Within r2SCAN+rVV10, Cs₂PaSnTe₄ (space group #10) is found to have a calculated band gap of 0.74 eV. half-Heusler HoNiSb (at the r2SCAN geometry) was studied in G₀W₀@PBE (remark: 4f levels left out), where its calculated band gap equals 0.40 eV. Experiment gives it a band gap of 0.15 eV (thermal activation gap). silver oxalate (space group #14) was studied in GW (G₀W₀@r2SCAN), where its calculated band gap equals 4.97 eV. Within HSE06, a randomly substituted solid solution of Pb₀.₀₆₇Zn₀.₉₃₃S (space group #216) (remark: The cell didn't keep the structure that is given, since its atoms moved up to 1.1 Å from their sites, so its values are those of a distorted form) is found to have a calculated band gap of 2.14 eV. Tl₂VCl₆ (space group #139) was studied in HSE06, where its calculated band gap equals 1.82 eV. Ni₃TiS₄ (space group #215) was studied in HSE06, where its calculated band gap equals 1.10 eV. Within GW (G₀W₀@r2SCAN), stannite CuZn2InS4 (space group I-42m) is found to have a calculated band gap of 2.10 eV. Within HSE06, MnAuBr₄ (space group #2) is found to have a calculated band gap of 1.03 eV. Within r2SCAN+rVV10, La6IrI10 (space group P-1) is found to have a calculated band gap of 0.25 eV. Ca₂FeMoO₆ (space group #14) was studied in r2SCAN+U, where its calculated band gap equals 0.35 eV. Within HSE06, manganese tetraphosphide (space group #15) is found to have a calculated band gap of 0.71 eV. Experimentally, MnP4 (monoclinic 8-layer (8L), C2/c) has a band gap of 0.28 eV (single crystal, thermal gap, twice the resistivity activation energy, resistivity vs temperature). Within HSE06, KTlCu₂F₆ (space group #225) is found to have a calculated band gap of 2.37 eV. calcite-type vanadium borate (space group #167) was studied in GW (G₀W₀@r2SCAN), where its calculated band gap equals 1.39 eV. Ba₂SrOs₃O₁₂ (space group #166) was studied in r²SCAN, where its calculated band gap equals 0.24 eV. Within G₀W₀@r2SCAN, cesium metavanadate (space group #57) (at the r2SCAN geometry) is found to have a calculated band gap of 5.45 eV. Experiment gives it an optical gap of 3.37 eV (powder, indirect transition, Tauc plot). Within G₀W₀@PBE, karrooite (magnesium dititanate) (space group #63) (at the r2SCAN geometry) is found to have a calculated band gap of 4.71 eV. In experiments on it, the band gap is 3.6 eV (298 K).